- cubic YZn (#225): PET-OMAD-S (machine-learned potential) volume 24.7 Å³ per atom; vs lab value: YZn (Pm-3m): volume 22.56 Å³/atom (diffraction)
- rhombohedral Ag<sub>2</sub>NbOsO<sub>6</sub> (#148): PBEsol density 8.541 g/cm³, mean distance to the nearest neighbour 2.028 Å, lattice constant a 5.421 Å, lattice constant c 13.63 Å, mean distance from the Ag site to its 3 nearest neighbours 2.370 Å
- monoclinic ordered Zr<sub>0.25</sub>Ti<sub>0.75</sub>Si (#6): PET-OMat-S (machine-learned potential) (remark: without LO-TO splitting) highest zone-center phonon 428 cm⁻¹
- Sn2ZrTiO6 (Pmm2), +3% uniaxial strain along [001], other dimensions held: LDA calculated smallest direct gap 1.613 eV
- Ga (Im-3m): PBE density of states within about 0.2 eV of the Fermi level 0.415 states/eV per atom, energy relative to the I-43d structure 16.07 meV/atom
- NbWTe4, freestanding sheet, ΔL/L_0 = +3% along the in-plane direction orthogonal to a shortest lattice vector, other dimensions clamped: PET-OMat-S (machine-learned potential) energy relative to the unstrained cell 5.631 meV/atom, uniaxial stress, positive in tension 1.543 N/m
- Hf4ZrC5 (I4/mmm): PET-OMat-S (machine-learned potential) volume 12.6 Å³ per atom
- monoclinic WTiV<sub>2</sub>O<sub>8</sub> (#12), +4.5% uniaxial strain along [100]: PBE longest distance from V to its first shell of neighbours 2.042 Å, mean transverse strain -1.654 %
- Heusler LuCu2In (Fm-3m), +2.25% shear strain between [110] and [001]: PET-MAD-S 1.6 (machine-learned potential) energy relative to the unstrained cell 1.574 meV/atom, shear stress 1.321 GPa
- AuAg2In (P3m1), -1.2% biaxial strain in the (11-20) plane: PBE mean in-plane stress, positive in tension -0.296 GPa
- cubic ordered InSb<sub>0.25</sub>As<sub>0.75</sub> (#215): PBE+D3 bulk modulus 49 GPa
- zinc-blende Si<sub>0.5</sub>Ge<sub>0.5</sub>, -0.75% biaxial strain in the (001) plane: Tersoff (force field) energy relative to the unstrained cell 1.157 meV/atom, mean in-plane stress, positive in tension -1.170 GPa
- trigonal ZrSnTe<sub>4</sub> (#156): LDA density of states within about 0.2 eV of the Fermi level 0.442 states/eV per atom
- TaWMo2As4 (Pmm2): PBE volume 16.7 Å³ per atom
- L12 MnPt3 (Pm-3m): vdW-DF-cx density of states within about 0.2 eV of the Fermi level 0.815 states/eV per atom, mean Fermi velocity 3.914 10⁵ m/s, spin polarisation near the Fermi level 21.57 %, largest spin moment on one atom 3.737 μB; vs lab value: ordered moment 3.6 μB (for Mn)
- W2TiVO8 (Immm), +1.2% biaxial strain in the (001) plane: PBE (remark: not the ground state) lattice constant a 5.830 Å, lattice constant b 6.726 Å, lattice constant c 6.831 Å, density 7.372 g/cm³, mean distance to the nearest neighbour 1.975 Å, shortest distance from V to its first shell of neighbours 1.923 Å
- orthorhombic Ba<sub>2</sub>PbTiO<sub>6</sub> (#25), -3.6% uniaxial strain along [100], other dimensions held: r2SCAN energy relative to the unstrained cell 17.62 meV/atom, uniaxial stress, positive in tension -10.84 GPa
- cubic PbZrO<sub>3</sub> (lead zirconium oxide) (#221): HSE06@PBE calculated smallest direct gap 3.494 eV
- hexagonal NaMo<sub>3</sub>Se<sub>3</sub> (#176), -1.5% biaxial strain in the (11-20) plane: SevenNet-0 (machine-learned potential) energy relative to the unstrained cell 3.075 meV/atom, mean in-plane stress, positive in tension -1.533 GPa
- KLaSn2O6 (P4/mmm), +2% biaxial strain in the (110) plane: GW (G₀W₀@PBE) calculated band gap 1.94 eV
- orthorhombic ordered Sn<sub>0.25</sub>Ge<sub>0.25</sub>Si<sub>0.5</sub>O<sub>2</sub> (#71), -2% uniaxial strain along [100]: rigid-ion Morse (force field) energy relative to the unstrained cell 4.498 meV/atom, uniaxial stress, positive in tension -7.756 GPa
- orthorhombic ordered Ba<sub>0.5</sub>Ca<sub>0.5</sub>TiO<sub>3</sub> (#38): PBE mean electronic relative permittivity 5.665, long-wavelength refractive index (mean over directions) 2.380
- Ti6GaAlC2 (P4/mmm): PBEsol formation energy -0.66 eV per atom
- W2Mo2Se5Te3 (P3m1): PBE+D3(BJ) lattice constant a 3.359 Å, lattice constant c 26.26 Å, density 8.655 g/cm³, mean distance to the nearest neighbour 2.583 Å, shortest distance from Se to its first shell of neighbours 2.534 Å, longest distance from Se to its first shell of neighbours 2.552 Å
- PdBi2MnO6 (C2/c): PBE+U magnetic moment 0.00 μB per atom
- orthorhombic ordered Sn<sub>0.5</sub>Ge<sub>0.5</sub> (#69): RPBE density of states within about 0.2 eV of the Fermi level 0.398 states/eV per atom
- orthorhombic RuS<sub>2</sub> (ruthenium disulphide) (#58): LDA (VWN) calculated smallest direct gap 1.534 eV; vs lab value: RuS2 (Pa-3): smallest direct gap 1.85 eV
- tetragonal CdSc<sub>2</sub>S<sub>4</sub> (#82), on the lattice of CdAl2S4: PBE static dielectric constant 9.4
- tetragonal ordered HgSe<sub>0.5</sub>S<sub>0.5</sub> (#115), -2.4% biaxial strain in the (100) plane: Stillinger-Weber (force field) lowest optical phonon at the zone centre (negative if imaginary) 67.69 cm⁻¹
- hexagonal ordered W<sub>0.5</sub>Mo<sub>0.5</sub>SbCl (#187): rev-vdW-DF2 formation energy 0.00 eV per atom
- rhombohedral Pb<sub>2</sub>Zn<sub>3</sub>S<sub>4</sub>Se (#160): PBEsol formation energy -0.53 eV per atom
- monoclinic SnSSe (#7): PBE+D3 (remark: doubtful: it relaxed to a cell whose proportions differ from the given one's by over 8%) volume 29.6 Å³ per atom